Experimentally, ZrO2 (phase not stated) has a band gap of 5.8 eV (gate oxide). When the (100) surface of ZrO2 (Pca21) (8.0 Å film) is calculated with AM05, the theoretical Eg is 3.65 eV.
When Ni3Sn2 (Pnma) is calculated with PBE, the cell volume per atom is 15.4 Å^3/atom.
We ran MACE-MPA-0 (machine-learned potential) on a Cd_Ga center in Ga₃InAl₂Sb₆ (P31m) (on 1 of 9 sublattice sites) and found that its ΔE_sub is 0.35 eV.
When a neutral W_Ta center in WTaTi (Imma) (36-site supercell, all Δμ = 0 relative to the elemental phases) is calculated with PET-OMat-S (machine-learned potential), the energy of formation is 0.64 eV.
We ran PBEsol on Ge substituting for Ga (site 1 of 3) in In2Ga3AlAs6 (Pm) (1 in 6) and found that its ΔE_sub is 1.07 eV.
We ran MACE-MPA-0 (machine-learned potential) on AlZrNi2In (Cmmm) and found that its Hill shear modulus is 38.22 GPa, its Young's modulus (Voigt–Reuss–Hill average) is 102.7 GPa and its max. Γ phonon freq. (computed cell) is 235.1 cm-1.
We ran PBEsol on a Cl_O center in MnO (R3̄m) (on 1 of 14 sublattice sites) and found that its ΔE_sub is 3.28 eV.
When In₂CuAuO₄ (C2/m) is calculated with PBEsol, the min. internuclear distance is 1.860 Å.
We ran PBE+D3(BJ) on Cl substituting for S in In4Se3S (P3m1) (1 in 4) (remark: doubtful) and found that its ΔE_sub is 0.49 eV.
When the (100) surface of MnP-type PdSi (Pnma) (11.2 Å film) is calculated with PBE, the density of states within about 0.2 eV of the Fermi energy is 0.417 states/eV per atom.
When YInHf2O7 (C2) is calculated with SevenNet-0 (machine-learned potential) (remark: doubtful: the cell and its end members may not have kept one structure), the E_mix (ref. In₂Hf₂O₇ and Y₂Hf₂O₇, both C2/m) is 0.710 meV/atom.
When a neutral V_Ir center in Al₂IrLi (Fm3̄m) (32-site supercell, all Δμ = 0 relative to the elemental phases) is calculated with PET-OMat-S (machine-learned potential), the energy of formation is 3.12 eV.
In the lab, PbS (Fm-3m) shows an ionisation energy of 5 eV (photoemission threshold). When the (110) facet of rock-salt PbS (8.5 Å thin film) is calculated with PBE, the valence band maximum below the vacuum level is 4.66 eV.
When GeO2 (P42/mnm) is measured, the electronic permittivity is 4.1 (in the basal plane). When alpha-PbO2-type GeO₂ is calculated with PBEsol, the mean electronic dielectric constant ε∞ is 4.529.
When MoMnO₄ (P2/c) is calculated with r²SCAN+rVV10 (remark: not the ground state; doubtful: the moment doesn't fit the electron count, so bands are partly filled on this k-mesh), the maximum site-projected spin moment is 2.508 Bohr magnetons.
We ran PBEsol on SnSi₂N₄ (P2₁/m) and found that its electron band mass is 0.40 m_e.
We ran PBE+D3(BJ) on ZrNbSn4S6Se6 (P3m1) and found that its theoretical Eg is 0.00 eV.
When the (001) facet of TiGe₂O₆ (C2) (5.9 Å thin film) is calculated with PBE, the mean distance to the closest neighbouring atom is 1.715 Å, the film thickness t from the outermost nuclear positions is 4.656 Å and the min. internuclear distance is 1.646 Å.
We ran HSE06@PBE on the (111) facet of vacancy-ordered double perovskite Cs₂TeI₆ (20.1 Å thin film) and found that its valence band maximum below the vacuum level is 6.04 eV.
We ran SCAN on a neutral Agᵢ center in Al₅Ag₂ (R3̄m) (supercell size: 28 atoms, chemical potential limit: Al-rich) (remark: doubtful: it includes the strain energy of another functional's geometry) and found that its energy of formation is 2.61 eV.
We ran r2SCAN on the (101) facet of beta-MoGe₂ (I4/mmm) (12.4 Å thin film) (remark: doubtful: it includes the strain energy of another functional's geometry) and found that its surface energy σ is 1.65 J/m2.
We ran PET-MAD-S 1.6 (machine-learned potential) on ordered Ge₁.₅Sn₁.₅N₄ (C2) and found that its cell volume per atom is 13.1 Å^3/atom.
When Li₄SO₃ (P3m1) is calculated with PBEsol, the density is 2.269 g cm⁻³, the mean distance to the closest neighbouring atom is 1.899 Å, the a-axis lattice constant is 3.374 Å, the c is 8.007 Å, the mean O NN distance is 1.618 Å and the mean S NN distance is 1.770 Å.
We ran PBE on Cu₂BaO₂ (I4₁/amd) and found that its enthalpy of formation is -1.37 eV per atom.
We ran PET-OMAD-S (machine-learned potential) on ordered In₀.₂Ga₀.₄Al₀.₄Sb (R3m) and found that its bulk modulus K is 48 GPa.
We ran rev-vdW-DF2 on a Pb_In center in ordered In₀.₂₅Ga₀.₇₅Te (P3m1) (on 1 of 4 sublattice sites) (remark: doubtful: it includes the strain energy of another functional's geometry) and found that its ΔE_sub is 0.86 eV.
We ran PBEsol on the (100) facet of MnCuSrAs₂ (I4̄m2) (8.1 Å thin film) and found that its surface energy σ is 1.03 J/m2.
We ran r2SCAN on a Pb_Bi center in BiMgLi₂ (P4/mmm) (on 1 of 8 sublattice sites) (remark: doubtful) and found that its density of states within about 0.4 eV of the Fermi energy is 0.259 states/eV per atom.
We ran PBEsol on the (110) surface of zinc-blende ZnS (F-43m) (9.5 Å film) and found that its surface energy σ is 0.54 J/m2.
We ran HSE06 on the (112̄0) facet of ordered Zn₀.₅Hg₀.₅S₀.₅Se₀.₅ (P3m1) (6.2 Å thin film) and found that its valence band maximum below the vacuum level is 6.51 eV.
When the (001) facet of TiHf₂CN₂ (I4/mmm) (20.6 Å thin film) is calculated with PBE, the theoretical Eg is 0.00 eV.
When an atomically thin sheet of ordered GeS₀.₅Se₀.₅ (Pmc2₁) (number of layers: 3) is calculated with rVV10, the mean distance to the closest neighbouring atom is 2.513 Å, the vertical distance between the top and bottom atoms is 13.64 Å and the average spacing between adjacent layers is 5.498 Å.